Computed values

crystal, space group, theory, remark, result, expt.
Bi1 O9 Sm1 W2, Pnma, r2SCAN meta-GGA, -, volume 14 Å³ per atom, "volume = 14.09 Å³/atom (293 K, diffraction)"
C2 Ca1 Co1 Ru1, I-4m2, r2SCAN meta-GGA, "metallic, and in good metals electrons carry most of the heat", bulk over shear modulus 2.67; longitudinal sound speed 5.84 km/s; transverse sound speed 2.92 km/s; mean sound speed 3.27 km/s; Debye temperature 416 K; minimum lattice thermal conductivity 1.2 W/(m K), -
Mn1 Mo1 N4 Sr2, Pmmn, r2SCAN meta-GGA, -, "electrons per atom (filled shells, Mn 3d) 5.3; band centre from the valence band top (filled shells, Mn 3d) -2.76 eV; electrons per atom (filled shells, Mo 4d) 3.9; band centre from the valence band top (filled shells, Mo 4d) -4.60 eV; electrons per atom (filled shells, N 2p) 4.4; band centre from the valence band top (filled shells, N 2p) -3.26 eV", -
H6 Li1 N3 Na2, P4₂/m, HSE06 hybrid DFT, -, computed band gap 4.0 eV, -
Al2 Ca5 Ge2 N8, Pbcn, r²SCAN shifted to the HSE06 gap, -, refractive index at long wavelengths 2.20; electronic permittivity 4.83; refractive index at 589 nm 2.28; birefringence at long wavelengths 0.052; birefringence at 589 nm 0.064; Abbe number 21, -
Hf1 P4 V6, P-6m2, r2SCAN meta-GGA, -, mean Bader basin volume (Hf) 13.9 Å³; mean Bader basin volume (V) 10.4 Å³; mean Bader basin volume (P) 18.1 Å³, -
Nd3 O7 Sb1, Cmcm, r2SCAN meta-GGA, -, nearest neighbours (Sb–O) 1.98 Å; nearest neighbours (Nd–O) 2.31 Å, -
Ba4SrMg5, P4/mmm, r2SCAN meta-GGA, -, states at the Fermi level 0.77 per eV per atom, -
Ag1 Al4 Sc5, P4/mmm, r2SCAN meta-GGA, -, resistivity times mean free path along worst axis 64.1 ×10⁻¹⁶ Ω m², -
LaNi4Pd, Cmmm, r2SCAN meta-GGA, -, permittivity at 633 nm (ε1) -4.1; permittivity at 633 nm (ε2) 23, -
Al2 Ba1 Zn9, I4₁/amd, r2SCAN meta-GGA, -, plasma frequency 4.24 eV; rms Fermi velocity 6.18 ×10⁵ m/s; resistivity times mean free path 18.0 ×10⁻¹⁶ Ω m²; lowest plasma frequency 3.84 eV; highest plasma frequency 4.94 eV; resistivity times mean free path along best axis 14.2 ×10⁻¹⁶ Ω m², -
Zr2SeS2, C2/m, r2SCAN meta-GGA, -, elastic constant (C44) 46.8 GPa; elastic constant (C55) 64.4 GPa; elastic constant (C66) 44.2 GPa; elastic constant (C15) -27.1 GPa; elastic constant (C25) 23.1 GPa; elastic constant (C35) 3.3 GPa, -